Calculated properties

Within revPBE, CsCl-type TiCu is found to have an average volume per atom of 15 A^3/atom. Experimentally, TiCu (P4/mmm) has a volume of 14.08 Å³/atom (diffraction).

CoRh (Fd-3m) was studied in LDA, where its magnetization M equals 0.9 μ_B/atom.

Within PBE, YTaO4 (P-4m2) is found to have a harmonic average of the effective mass of holes over crystal directions of 1.344 mₑ.

Within PBE+D3(BJ), 2H-tin(IV) sulfide (P-3m1) (+2% uniaxial strain along [1-100]) (remark: without LO-TO splitting) is found to have a maximum zone-center phonon frequency (no LO-TO splitting) of 329 1/cm. Experimentally, unstrained SnS2 (P-3m1) has a highest zone-centre phonon of 339 cm⁻¹ (single crystal, room-temperature far-infrared reflectivity).

Within PET-OMat-S (machine-learned potential), Ag6GeCrS8 (Pm) is found to have a lowest optical phonon frequency at Γ (imaginary shown as negative) of 26.11 1/cm.

MgSrBr4 (R-3m) was studied in LDA, where its harmonic average of the effective mass of holes over crystal directions equals 1.172 mₑ.

Within PBEsol, Ni2CoRuSi8 (R3m) (at 2 GPa) is found to have a dilatation ΔV/V of -1.120 %.

B6P (boron subphosphide) (R-3m) (+0.5% uniaxial strain along [0001]) was studied in PBE, where its low-frequency dielectric constant equals 8.

AlGa2P2Sb (I-4m2) (on the lattice of Ga2AlAs2Sb) was studied in PBE, where its average nearest-neighbour interatomic distance equals 2.524 Å and its average distance from the P site to its 4 nearest neighbors equals 2.495 Å.

NiFeLi2O4 (I-4m2) was studied in SevenNet-0 (machine-learned potential), where its c44 equals 54.40 GPa, its VRH Poisson's ratio equals 0.290, its polycrystalline longitudinal sound velocity equals 5.750 km/s, its transverse elastic wave velocity in the polycrystal equals 3.125 km/s and its θD from elastic constants equals 499.4 K.

GaInS2 (P63mc) (-1.5% biaxial strain in the (0001) plane) was studied in LDA, where its calculated direct band gap equals 1.104 eV.

HfSnSi2O8 (Imm2) (-0.8% biaxial strain in the (001) plane) was studied in PET-OMAD-S (machine-learned potential), where its energy relative to the unstrained structure equals 1.427 meV per atom and its avg. in-plane stress (+ = tension) equals -2.881 GPa.